DFT results

HSE06 run on Ba3LuO9SnTa (No. 156) finished: calculated lowest direct bandgap = 5.57 eV, calculated band-gap energy (incl. SOC) = 5.36 eV, density = 7.86 g/cm3, formation energy with respect to competing phases = 3 meV atom⁻¹
HSE06 run on SrTe4Y2 (No. 63) finished: calculated lowest direct bandgap = 1.57 eV, calculated band-gap energy (incl. SOC) = 0.83 eV
HSE06 run on K3Mn2Sb3TeTi (No. 8) finished: calculated lowest direct bandgap = 1.28 eV
HSE06 run on Mg2MnWN4 (P63/mmc) finished: calculated lowest direct bandgap = 0.88 eV, density = 7.68 g/cm3
HSE06 run on cotunnite-type ZrO2 (Pnma) finished: calculated lowest direct bandgap = 4.44 eV; vs measured: ZrO2 (monoclinic, P21/c): smallest direct gap = 5.3 eV (electron energy loss spectroscopy)
HSE06 run on Cs3InMgSn3 (No. 31) finished: calculated lowest direct bandgap = 1.08 eV, calculated band-gap energy (incl. SOC) = 0.78 eV
r2SCAN+rVV10 run on Br7MoTc (No. 2) finished: calculated lowest direct bandgap = 1.23 eV
HSE06 run on HgO6V2 (No. 60) finished: calculated lowest direct bandgap = 3.44 eV
r2SCANh run on SrCaGe2O6 (Pmn21) finished: calculated lowest direct bandgap = 2.96 eV, calculated band-gap energy (incl. SOC) = 2.96 eV, density = 5.78 g/cm3, formation energy with respect to competing phases = 89 meV atom⁻¹
r2SCAN run on Mg2VO4 (P4122) finished: calculated lowest direct bandgap = 0.65 eV
r2SCAN+rVV10 run on NiPtS2 (No. 127) finished: calculated lowest direct bandgap = 0.24 eV
HSE06 run on C5H4O3N2S2 (No. 2) finished: calculated lowest direct bandgap = 3.27 eV
HSE06 run on GeP2Sr5 (No. 15) finished: calculated lowest direct bandgap = 0.36 eV, density = 3.70 g/cm3
HSE06 run on BeF2 (I-42d) finished: calculated lowest direct bandgap = 10.75 eV
HSE06 run on BrHNiS (No. 31) finished: calculated lowest direct bandgap = 2.75 eV
r2SCAN+rVV10 run on Mg2Sc2Te5 (C2/m) finished: calculated lowest direct bandgap = 1.24 eV
HSE06 run on stannite CdCu2GeTe4 finished: calculated lowest direct bandgap = 0.74 eV, calculated band-gap energy (incl. SOC) = 0.46 eV
HSE06 run on AlGeSe (No. 166) finished: calculated lowest direct bandgap = 1.41 eV, calculated band-gap energy (incl. SOC) = 1.20 eV
HSE06 run on Ba2BeP2 (Ibam) finished: calculated lowest direct bandgap = 1.23 eV
HSEsol run on Cl6Cs2CuGa (No. 225) finished: calculated lowest direct bandgap = 1.32 eV, calculated band-gap energy (incl. SOC) = 1.31 eV, density = 4.18 g/cm3, formation energy with respect to competing phases = 85 meV atom⁻¹
HSE06 run on CoAlB3O7(OH) (P21/m) finished: calculated lowest direct bandgap = 4.40 eV
r2SCAN run on AgNbO3 (No. 227) finished: calculated lowest direct bandgap = 1.94 eV; vs measured: AgNbO3 (Pbcm): optical gap = 2.8 eV (roughly, at an unstated temperature, by optical absorption, on a polycrystal)
r2SCAN run on NaO6ReSi (No. 2) finished: calculated lowest direct bandgap = 3.94 eV
r2SCANh run on CrO4V (No. 9) finished: calculated lowest direct bandgap = 2.00 eV, density = 4.63 g/cm3, formation energy with respect to competing phases = 55 meV atom⁻¹
r2SCAN+rVV10 run on BeHgO2 (No. 199) finished: calculated lowest direct bandgap = 2.34 eV
HSE06 run on AsNOTh2 (No. 156) finished: calculated lowest direct bandgap = 1.73 eV
r2SCAN run on IrSbTe (No. 198) finished: calculated lowest direct bandgap = 1.29 eV
HSEsol run on I5InSn2 (No. 140) finished: calculated lowest direct bandgap = 1.90 eV, density = 5.79 g/cm3, formation energy with respect to competing phases = 12 meV atom⁻¹
r2SCAN+U run on Sr2CuTaO6 (R-3) finished: calculated lowest direct bandgap = 1.38 eV
HSE06 run on Ca2CuLiS2Se (No. 160) finished: calculated lowest direct bandgap = 3.09 eV
HSE06 run on Li3S2 (No. 148) finished: calculated lowest direct bandgap = 3.07 eV
HSE06 run on CrMoN2 (P-1) finished: calculated lowest direct bandgap = 0.80 eV